{"formula": "NiCoLa2", "sg": "P-6m2, #187", "case": "2/2 SL", "xc": "MACE-MPA-0 (machine-learned potential)", "atomic volume [Å³ per atom]": 22.8}
{"formula": "HgCu2SbSe4", "sg": "I-42m", "xc": "MS2", "remark": "doubtful: the average over energy may be far from the value at the Fermi level itself, and can even change the other way", "average DOS within approximately ±0.4 eV of the Fermi level [states/eV per atom]": 0.315}
{"formula": "strontiofluorite (strontium fluoride)", "xc": "r²SCAN+rVV10", "atomic volume [Å³ per atom]": 16.0, "experiment": "volume 15.54 Å³/atom (diffraction)"}
{"formula": "ZnAu2Ni", "sg": "P4/mmm, #123", "xc": "r²SCAN+SOC", "average DOS within approximately ±0.4 eV of the Fermi level [states/eV per atom]": 0.380}
{"formula": "NiCoPt4", "sg": "P4/nmm, #129", "xc": "PBEsol+DMFT", "largest local d moment surviving at long times in the paramagnet [Bohr magnetons]": 1.334, "largest equal-time local magnetic moment of any d shell [Bohr magnetons]": 1.803, "mass enhancement factor": 2.097}
{"formula": "GaCuCoRu", "sg": "P4mm, #99", "xc": "GGA-PBEsol", "atomic volume [Å³ per atom]": 12.1}
{"formula": "CuNi2", "sg": "P-3m1, #164", "xc": "PBEsol+DMFT", "largest local d moment surviving at long times in the paramagnet [Bohr magnetons]": 0.295, "largest equal-time local magnetic moment of any d shell [Bohr magnetons]": 1.019, "mass enhancement factor": 2.185}
{"formula": "MgSrBa2Se2S2", "sg": "Pm, #6", "case": "1/1 SL", "xc": "GLLB-SC", "hole effective mass (harmonic mean over directions) [m_e]": 0.633}
{"formula": "1T-chromium ditelluride", "xc": "HSE", "net magnetic moment μ [μ_B/atom]": 0.89, "experiment": "saturation moment per atom 0.5667 μB"}
{"formula": "CdMnCs2Br6", "sg": "P-3m1, #164", "case": "1/1 SL", "xc": "HSE", "mass density [g/cc]": 4.264, "mean nearest-neighbor separation [Å]": 2.958, "unit cell dimension a [Å]": 7.811, "length of lattice vector c [Å]": 6.726, "mean separation ⟨d⟩ between manganese and its 6 closest neighbors [Å]": 2.712, "mean separation ⟨d⟩ between cadmium and its 6 closest neighbors [Å]": 2.779}
{"formula": "TiZrHfN", "sg": "Cm, #8", "case": "1/1 SL", "xc": "SevenNet-0 (machine-learned potential)", "atomic volume [Å³ per atom]": 16.8}
{"formula": "BaLaNO", "sg": "R3m", "xc": "GGA-PBEsol", "calculated band gap E_g [eV]": 0.86}
{"formula": "Ni2TiSc3", "sg": "P4/mmm, #123", "xc": "TM", "calculated band gap E_g [eV]": 0.00}
{"formula": "full-Heusler Co2MnSi", "xc": "LDA", "atomic volume [Å³ per atom]": 10.4, "experiment": "volume 11.09 Å³/atom (diffraction)"}
{"formula": "Cu2SiGeAs2S2", "sg": "R3m", "case": "1 + 1 superlattice", "xc": "GGA-PBEsol", "calculated band gap E_g [eV]": 0.00}
{"formula": "Cd2ScLaCs2S6", "sg": "Amm2, #38", "case": "2/2 SL", "xc": "HSE12s", "median energy of optical excitations [eV]": 7.230}
{"formula": "PbRuNbLi", "sg": "F-43m, #216", "xc": "HSE", "unit cell dimension a [Å]": 6.350, "mass density [g/cc]": 10.59, "mean nearest-neighbor separation [Å]": 2.750, "mean separation ⟨d⟩ between ruthenium and its 8 closest neighbors [Å]": 2.750}
{"formula": "HgBeGe2As4", "sg": "I-4, #82", "xc": "MACE-MPA-0 (machine-learned potential)", "ΔH_f [eV atom⁻¹]": -0.03}
{"formula": "Sc2Se3 (scandium(III) selenide)", "case": "2D sheet", "xc": "HSE06+D3", "unit cell dimension a [Å]": 3.860, "mean nearest-neighbor separation [Å]": 2.648, "distance between the outermost atomic planes [Å]": 6.228}
{"formula": "rutile stannic oxide", "sg": "P4_2/mnm, #136", "xc": "rigid-ion Morse (force field)", "atomic volume [Å³ per atom]": 12.0, "experiment": "volume 11.92 Å³/atom (diffraction)"}
{"formula": "YLu", "sg": "P-6m2", "case": "3 + 3 superlattice", "xc": "SevenNet-0 (machine-learned potential)", "remark": "doubtful: it relaxed to a cell whose proportions differ from the given one's by over 8%", "ΔH_f [eV atom⁻¹]": 0.00}
{"formula": "Al3CuRu2", "sg": "Cmmm, #65", "xc": "rMS-RPBEl", "remark": "doubtful: it includes the strain energy of another functional's geometry", "ΔH_f [eV atom⁻¹]": -0.65}
{"formula": "Ni6SnMn", "sg": "P4/mmm, #123", "case": "1/1 SL", "xc": "WC", "remark": "doubtful: it includes the strain energy of another functional's geometry", "ΔH_f [eV atom⁻¹]": -0.11}
{"formula": "GaScGeTe", "sg": "P2/m, #10", "case": "1/1 SL", "xc": "PET-OMat-S (machine-learned potential)", "ΔH_f [eV atom⁻¹]": -0.44}
{"formula": "Nb2InScO8", "sg": "P2_1, #4", "case": "2/2 SL", "xc": "SevenNet-0 (machine-learned potential)", "ΔH_f [eV atom⁻¹]": -2.57}
{"formula": "ZrTiGe2O8", "sg": "I-4m2", "case": "1 + 1 superlattice", "xc": "HSE", "calculated band gap E_g [eV]": 4.52}
{"formula": "MoWCo8Pt2", "sg": "P-4m2", "case": "1 + 1 superlattice", "xc": "GGA-PBEsol", "atomic volume [Å³ per atom]": 11.6}
{"formula": "Nb6GeSb", "sg": "P-4m2, #115", "case": "2/2 SL", "xc": "PET-OMat-S (machine-learned potential)", "VRH shear modulus G [GPa]": 56.90, "polycrystalline Young's modulus (Hill) [GPa]": 152.6, "ν_VRH": 0.341, "polycrystalline longitudinal elastic wave velocity v_l [km s⁻¹]": 5.222, "polycrystalline shear wave velocity [km s⁻¹]": 2.567, "Debye temperature Θ_D from the average sound velocity [K]": 327.0}
{"formula": "SnPbSe2", "case": "2D sheet", "xc": "HISS", "calculated E_g^dir [eV]": 1.598}
{"formula": "AuAgV", "sg": "C2/m, #12", "case": "2/2 SL", "xc": "LAK", "calculated band gap E_g [eV]": 0.00}
{"formula": "PdNiSc2", "sg": "P4/mmm, #123", "case": "1/1 SL", "xc": "HSE", "average DOS within approximately ±0.4 eV of the Fermi level [states/eV per atom]": 0.433}
{"formula": "Ti3InN", "sg": "Pm-3m", "xc": "r²SCAN", "unit cell dimension a [Å]": 4.188, "mass density [g/cc]": 6.159, "mean nearest-neighbor separation [Å]": 2.267, "mean separation ⟨d⟩ between indium and its 12 closest neighbors [Å]": 2.961, "experiment": "a = 4.19 Å (powder), density 6.15 g/cm³ (cubic, X-ray density)"}